Crystal  Space group  Functional  Result  lab value
VO2(ClO2)  Cc  r2SCAN  electronic dielectric constant 4.41  -
defect chalcopyrite CdIn2Te4  I-4  r2SCAN  electronic dielectric constant 8.46  -
Tl2Ag2ThTe4 (thallium silver thorium telluride)  C2/m, no. 12  r2SCAN  electronic dielectric constant 10.86  -
ZrTaN3 (zirconium tantalum nitride)  C2/m, no. 12  r2SCAN  electronic dielectric constant 9.97; lowest optic-mode frequency ω_opt,min -144 cm⁻¹; maximum zone-center phonon frequency with LO-TO splitting 709 cm⁻¹; maximum refractive index n over all polarization directions 3.26; largest principal value of Z*(Zr) 11.11 e  -
BaAg2GeS4  I-42m, no. 121  r2SCAN  electronic dielectric constant 6.01; frequency of the lowest Γ-point optical mode -12 cm⁻¹; maximum zone-center phonon frequency with LO-TO splitting 409 cm⁻¹  -
Tb3AuSnS7 (terbium gold tin sulfide)  P63, no. 173  r2SCAN  electronic dielectric constant 7.46; frequency of the lowest Γ-point optical mode 40 cm⁻¹; maximum zone-center phonon frequency with LO-TO splitting 399 cm⁻¹; mean wavenumber of the polar vibrational modes 118 cm⁻¹  -
KBeBO3  P21, no. 4  r2SCAN  electronic dielectric constant 2.51  -
Ba4Sb2O  I4mm  r2SCAN  electronic dielectric constant 7.94  -
Li3BO3  P63/m, no. 176  r2SCAN  electronic dielectric constant 2.21  -
CsGeF3  R3m  r2SCAN  electronic dielectric constant 2.45; frequency of the lowest Γ-point optical mode 31 cm⁻¹; maximum zone-center phonon frequency with LO-TO splitting 548 cm⁻¹  -
PbInCl3 (lead indium chloride)  R3c, no. 161  r2SCAN  electronic dielectric constant 4.82  -
LiCoO2 (lithium cobalt oxide)  R3m, no. 160  r²SCAN+U  electronic dielectric constant 5.20; lowest optic-mode frequency ω_opt,min 184 cm⁻¹; maximum zone-center phonon frequency with LO-TO splitting 710 cm⁻¹; frequency of Li vibrating in phase with its periodic images 311 cm⁻¹  -
LiBaP (lithium barium phosphide)  P-6m2, no. 187  r2SCAN  electronic dielectric constant 7.70  -
NbO2F  P3m1  r2SCAN  electronic dielectric constant 3.82; lowest optic-mode frequency ω_opt,min 43 cm⁻¹; maximum zone-center phonon frequency with LO-TO splitting 964 cm⁻¹; maximum refractive index n over all polarization directions 2.23; largest principal value of Z*(Nb) 9.76 e  -
Sr2TiO4  P4/mmm  r2SCAN  electronic dielectric constant 4.62; frequency of the lowest Γ-point optical mode 70 cm⁻¹; maximum zone-center phonon frequency with LO-TO splitting 737 cm⁻¹; mean wavenumber of the polar vibrational modes 125 cm⁻¹  Sr2TiO4 (I4/mmm): electronic permittivity = 4.5 (powder, infrared reflectivity fit)
Rb2Sr2W3O12 (rubidium strontium tungsten oxide)  C2, no. 5  r2SCAN  electronic dielectric constant 2.71; frequency of the lowest Γ-point optical mode 43 cm⁻¹; maximum zone-center phonon frequency with LO-TO splitting 947 cm⁻¹  -